DFT results

We ran SevenNet-0 (machine-learned potential) on O6Sr2TiZr (I4/m, tetragonal) and found that its mean atomic volume is 13.3 A^3/atom. We ran PET-MAD-S 1.6 (machine-learned potential) on ZrSi4C5 (P3m1) and found that its mean atomic volume is 11.5 A^3/atom. We ran PET-OMat-S (machine-learned potential) on HfO6Si2 (C222, orthorhombic) and found that its mean atomic volume is 17.2 A^3/atom. Measurements on SiSe2 (Ibam) find a volume of 28.28 Å³/atom (diffraction). We ran rev-vdW-DF2 on orthorhombic silicon diselenide and found that its mean atomic volume is 27.7 A^3/atom. Experimentally, NbC (Fm-3m) has a volume of 11.16 Å³/atom (diffraction). When rock-salt niobium carbide is calculated with DFT-r2SCAN, the mean atomic volume is 11.2 A^3/atom. When CuScO2 (P63/mmc) at ambient pressure is measured, the volume is 12.78 Å³/atom (11 K, diffraction). We ran rigid-ion Morse (force field) on copper scandium oxide (P-6m2, hexagonal) (at 7.5 GPa) and found that its mean atomic volume is 10.7 A^3/atom. When unstrained S (Fddd) is measured, the volume is 25.32 Å³/atom (diffraction). We ran AM05 on S (Pm-3m) (+0.5% uniaxial strain along [111]) (remark: doubtful: the k-mesh, or the interpolation on it, may be too coarse) and found that its mean atomic volume is 16.3 A^3/atom. As measured, unstrained InSb (F-43m) has a volume of 33.98 Å³/atom (diffraction). When NaCl-type indium antimonide (uniaxially strained by -0.5% along [111]) is calculated with DFT-PBEsol, the mean atomic volume is 27.5 A^3/atom. We ran DFT-PBEsol on Al4Co (I4/m, tetragonal) (uniaxially strained by -0.8% along [001]) and found that its mean atomic volume is 13.8 A^3/atom. We ran DFT-PBEsol on SSeZn2 (P3m1, trigonal) (uniaxially strained by -0.5% along [0001]) and found that its mean atomic volume is 20.7 A^3/atom. When CuGe3Te4 (Cmmm, orthorhombic) is calculated with PET-MAD-S 1.6 (machine-learned potential), the mean atomic volume is 24.8 A^3/atom. As measured, BaS2 (C2/c) has a volume of 29.04 Å³/atom (diffraction). When BaS2 (Cmmm) is calculated with PBE+D3(BJ), the mean atomic volume is 28.2 A^3/atom.